DFT results

According to r2SCAN+U, Nb3V5O20 [P1] has a net moment of 0.00 μB/atom.
According to r2SCAN+U, Li3Ag4Fe2Cr3O16 [Cm] (remark: the magnetic order is undecided) has a lead of parallel spins over the best other order of -152 meV per magnetic atom.
According to HSE06, on the structure from r2SCAN+U, Fe2VO5 [C2/c] has an electronic permittivity of 6.28.
At the r2SCAN+rVV10 level, the (10-1) surface of PbHgS [P21/m] shows a surface energy of 0.21 J/m2.
At the r2SCAN level, CaTm5MgS8 [Cmc21] shows a density of 6.16 g/cm³, an energy above competing phases of 42 meV/atom and a states at Fermi level of 0.24 per eV per atom.
According to Boltzmann equation in r2SCAN, MoBe4C3 [P63/mmc] (temperature: 300) has a mean lattice thermal conductivity in r2SCAN at 300 K of 50.0 W/(m K), a lattice thermal conductivity in its worst direction at 300 K by the Boltzmann equation in r2SCAN of 24.70 W/(m K), a ratio of the best direction's lattice thermal conductivity to the worst's at 300 K by the Boltzmann equation in r2SCAN of 2.54, a mean width of the phonons, as a share of their frequency, at 300 K by the Boltzmann equation in r2SCAN of 0.30 % and a share of the lattice thermal conductivity that is tunnelling between modes at 300 K by the Boltzmann equation in r2SCAN of 0.00 %.
At the Boltzmann equation in r2SCAN+rVV10 level, K8SnBi4 [Fd-3m] (temperature: 300) shows a mean lattice thermal conductivity at 300 K by the Boltzmann equation in r2SCAN of 0.70 W/(m K), a lattice thermal conductivity in its worst direction at 300 K by the Boltzmann equation in r2SCAN of 0.70 W/(m K), a ratio of the best direction's lattice thermal conductivity to the worst's at 300 K by the Boltzmann equation in r2SCAN of 1.00, a mean width of the phonons, as a share of their frequency, in r2SCAN with dispersion forces at 300 K of 2.7 % and a share of the lattice thermal conductivity that is tunnelling between modes in r2SCAN with dispersion forces at 300 K of 16 %.
According to r2SCAN+U, inverse spinel NiGa2O4 [Imma] has a density of 6.01 g/cm³ and an energy above competing phases of 97 meV/atom.
At the PBE0 level, SrAcGaTiO6 [F-43m] shows an energy of formation of -3.06 eV/atom.
At the r2SCAN level, TaW2 [P-3c1] shows an energy of formation of 0.07 eV/atom.
According to r2SCAN, Mn2GeSi [P21] has an energy of formation of -0.17 eV/atom.
At the r2SCAN level, La2Ni2In [P4/mbm] shows a ratio of the second-greatest to the greatest of the three principal plasma energies of 0.83, a share of sunlight that a flat surface absorbs of 39 %, a transmittance of daylight through a film 10 nm thick of 24 %, a plasmonic quality −ε1/ε2 at 633 nm of 0.17, a reflectance at 633 nm of 58 % and a contrast of the reflectance between polarisations at 633 nm of 5 points.
At the r2SCAN+rVV10 level, Y3Sn2SbTe8 [C2/m] shows a net moment of 0.00 μB/atom.
At the HSE06 level, CaO [P63/mmc] shows a calculated band gap of 4.57 eV. In the lab, CaO (Fm-3m) shows a band gap of 7.0 eV.
According to ensemble Monte Carlo (on r2SCAN's valleys corrected by HSE06), InGeS3 [P-31m] has a mean velocity of electrons over their first 50 nm at 100 kV/cm of 1.99 10⁷ cm/s and a drift velocity of electrons at 100 kV/cm of 1.15 10⁷ cm/s.
According to linear response in r2SCAN, VTc4Si3 [I4/mcm] (spin-orbit: if heavy) has an electron-phonon coupling λ of 1.44.
At the r2SCAN with spin-orbit coupling level, Ta3C2S [R3m] shows a mean spin splitting at the Fermi level in r2SCAN of 88 meV.
According to r2SCAN, a (112) slab of Hg3Cd3In [I4mm] has a surface energy of 0.38 J/m2.
At the r2SCAN level, Mg2In3AlO8 [C2/m] shows an electronic permittivity of 3.78, a lowest optical vibration at Γ of 132 cm⁻¹, a highest vibration at Γ, with the longitudinal shift of 722 cm⁻¹ and a mean frequency of the polar vibrations of 282 cm⁻¹.
According to PBEsol, Ge4S5 [P-3m1] has a net moment of 0.00 μB/atom.
At the r2SCAN level, the (101) surface of Ag2Ge2Sb2Se5S [Pc] shows a surface energy of 0.26 J/m2.
According to r2SCAN+U, CuTiO3 [P21/c] has an energy of formation of -2.24 eV/atom.
At the r2SCAN's bands fitted to HSE06's (with spin-orbit coupling) level, cubic GeTe [Fm-3m] (temperature: 300, bands: hse06, doping: 19) shows a band gap of the bands used, in HSE06 with spin-orbit coupling, negative for an overlap of 0.29 eV.
According to HSE06, Cs7LiPb8 [C2/c] has a calculated least direct gap of 1.01 eV and a calculated band gap with spin-orbit coupling of 0.88 eV.
At the r2SCAN+rVV10 level, Ga6Sn2GeSe9 [P31m] shows a shear modulus of 15 GPa and a Young's modulus of 39 GPa.
At the MS2 level, Ca3PrGe4 [Pmm2] shows a volume of 24.5 Å³/atom.
At the PBEsol, with HSE06's band energies level, CdBe3Te4 [P-4m2] (carriers: holes) shows a hole mobility from full matrix elements, along the best axis of 290 cm²/(V s), a hole mobility in the basal plane, where the crystal is tetragonal, trigonal or hexagonal of 290 cm²/(V s), a hole mobility along c, where the crystal is tetragonal, trigonal or hexagonal of 240 cm²/(V s), a weighted hole mobility, the mobility times the density-of-states mass to the power 3/2 of 56 cm²/(V s), a momentum relaxation time of holes of 65 fs and a size of the Seebeck coefficient with 10¹⁸ holes per cm³, by that model of 330 μV/K.
According to DD-RSH-CAM with spin-orbit coupling, CuZn2AlSe4 [I-42m] has a calculated band gap of 2.91 eV.
According to r2SCAN, CaY2S3 [P63/mmc] has a volume of 21.8 Å³/atom.
At the r2SCAN level, the (101) surface of LiHg2Cd4Ga [I4/mcm] shows a surface energy of 0.40 J/m2.
According to r2SCAN+rVV10, Tl2HgS4 [I-42d] has a volume of 26.9 Å³/atom.
At the Meep, on r2SCAN level, ScCoSi3 [Cmmm] shows a wire-grid extinction ratio at 365 nm of 35.1 dB and a wire-grid transmittance at 365 nm of 64 %.